Calculated properties

| formula | symmetry | case | observed | functional | remark | result |
|---|---|---|---|---|---|---|
| trigonal Al2As2GaP | No. 156 | +1% uniaxial strain along [0001], other dimensions held | - | PBEsol | - | mean nearest-neighbour (NN) spacing 2.420 angstrom; distance from aluminum to the closest atom in its first coordination shell 2.389 angstrom; longest Al bond length in the first coordination shell 2.474 angstrom |
| orthorhombic HfO6Sr2Zr | No. 38 | - | - | PBEsol | - | theoretical band gap 3.53 eV |
| tetragonal InO6Sn2Ta | No. 123 | - | - | vdW-DF-cx | - | volume 13.7 Å3/atom |
| rhombohedral AsBeK4P | No. 160 | +1.12% shear strain between [1-100] and [0001] | - | PBE | - | mean nearest-neighbour (NN) spacing 2.783 angstrom; distance from beryllium to the closest atom in its first coordination shell 1.990 angstrom; longest Be bond length in the first coordination shell 2.096 angstrom |
| monoclinic BiCu3InNi3 | No. 6 | - | - | PBE | - | theoretical band gap 0.00 eV |
| rhombohedral Ge4SSnTe4 | No. 160 | +0.5% uniaxial strain along [11-20] | - | rev-vdW-DF2 | - | theoretical direct gap Eg,dir 0.607 eV |
| trigonal BaO6SnSrV | No. 156 | - | - | PBE+U | doubtful | CBM effective mass 2.96 m_e |
| orthorhombic AlNbO4 | No. 44 | +2% biaxial strain in the (001) plane | - | PET-MAD-S 1.6 (machine-learned potential) | - | volume 16.7 Å3/atom |
| orthorhombic ordered Sn0.5Si0.5O2 | No. 65 | at 4 GPa | - | GW (G0W0 from PBE) | - | theoretical band gap 4.01 eV |
| zinc-blende SZn | - | - | volume = 19.84 Å³/atom (diffraction) | PET-OMAD-S (machine-learned potential) | - | volume 19.2 Å3/atom |
| orthorhombic Cd2MnO4 | No. 69 | at 7.5 GPa | - | MACE-MPA-0 (machine-learned potential) | - | volume 11.5 Å3/atom |
| monoclinic NbPtS6Sn | No. 8 | -2.4% biaxial strain in the (010) plane | - | PBE+D3(BJ) | - | longest Nb bond length in the first coordination shell 2.594 angstrom; lattice strain perpendicular to the (010) planes 1.015 % |
| 10H-CSi | No. 156 | +3.6% uniaxial strain along [1-100] | - | Tersoff (force field) | - | energy relative to the unstrained structure 18.27 meV/atom; applied uniaxial stress (σ > 0 for tension) 15.61 GPa |
| tetragonal Cd2HgSeTe2 | No. 119 | - | - | PBEsol+D3 | - | heat of formation -0.27 eV per atom |
| monoclinic AgAl6Cu2 | No. 10 | - | - | PET-OMAD-S (machine-learned potential) | - | volume 16.9 Å3/atom |
| tetragonal BaMnO2S | No. 123 | on the lattice of BaTiO2S | - | RPBE | - | N(E) within ~0.2 eV of EF 0.745 states/eV per atom; spin polarization around the Fermi energy 54.47 %; maximum spin magnetic moment on a single atom 3.320 μ_B |